Within r²SCAN, δ1-MoN (-3% biaxial strain in the (10-10) plane) is found to have an average volume per atom of 9.7 Å^3/atom. Experimentally, unstrained MoN (P63mc) has a volume of 10.01 Å³/atom (diffraction).